Computed values

Calculations on GeSb2P2I2 (space group R3m) (on the lattice of SnSb2P2I2) with DFT-PBE yield a N(E) within ~0.2 eV of EF of 0.628 states/eV per atom. Calculations on V12AlSn3 (space group Pmmm) (at 5 GPa) with DFT (r2SCAN) yield a distance from V to its farthest first-shell neighbor of 3.038 Å and a volumetric change of -2.699 %. With DFT-PBEsol, we obtain for δ-HAlO2 (space group Pmn2_1) a lowest optical phonon frequency at Γ (imaginary shown as negative) of 268.5 cm⁻¹, an average electronic part of the relative permittivity of 3.237 and a mean long-wavelength refractive index of 1.799. As measured, HAlO2 (boehmite, Cmcm) has a refractive index of 1.65 (at 589 nm, single listed value). With DFT-PBE, we obtain for R-diniobium pentoxide (+1.5% uniaxial strain along [010]) a cell volume per atom of 14.5 Å³/atom. Experimentally, unstrained Nb2O5 (C2/m) has a volume of 14.64 Å³/atom (diffraction).